Computed values

[optB88-vdW] NbPtPd4 (space group Cmmm): N(E) within ~0.4 eV of E_F = 0.735 states/eV per atom
[GGA-PBEsol] Ba2Au (space group I4/mmm), neutral vacant Au site (Va_{Au}), 27-atom cell: N(E) within ~0.4 eV of E_F = 0.943 states/eV per atom
[HSE] Ta4Cr3 (space group Cmmm): N(E) within ~0.4 eV of E_F = 0.546 states/eV per atom
[rMS-RPBEl] Nb3SiN (space group Cmcm), neutral B at an interstitial site (B_{i}), 30-atom cell: N(E) within ~0.4 eV of E_F = 0.458 states/eV per atom
[SG4] Ti2N2S (space group P63/mmc), Sb incorporated on the S sublattice (Sb_{S}), 1 in 6: N(E) within ~0.4 eV of E_F = 0.183 states/eV per atom
[DFT-LDA] L12 Mn3Ge (space group Pm-3m): N(E) within ~0.4 eV of E_F = 1.618 states/eV per atom, spin polarization ratio near the Fermi energy = 15.08 %, maximum spin magnetic moment on a single atom = 2.000 μB [experiment: ordered moment 0.87 μB (powder, for Mn, saturation magnetisation per Mn)]
[HSE] BaSr2Cu (space group R3m), Ca incorporated on the Sr sublattice (Ca_{Sr}) (site 2 of 2), 1 in 14: N(E) within ~0.4 eV of E_F = 0.886 states/eV per atom
[GGA-PBEsol] LaPd9In2 (space group P4/mmm), neutral La-on-In antisite (La_{In}), 24-atom cell: N(E) within ~0.4 eV of E_F = 0.532 states/eV per atom
[r²SCAN+rVV10] BaCu2Si (space group R-3m): N(E) within ~0.4 eV of E_F = 0.407 states/eV per atom
[r²SCAN] Sr6IrPt (space group P-31c): N(E) within ~0.4 eV of E_F = 0.590 states/eV per atom
[DFT-LDA] Nb5Ru6Pd (space group Immm): N(E) within ~0.4 eV of E_F = 0.795 states/eV per atom
[GGA-PBEsol] Sr2Ca4La (space group P3m1), neutral Sr-on-La antisite (Sr_{La}), 28-atom cell: N(E) within ~0.4 eV of E_F = 1.432 states/eV per atom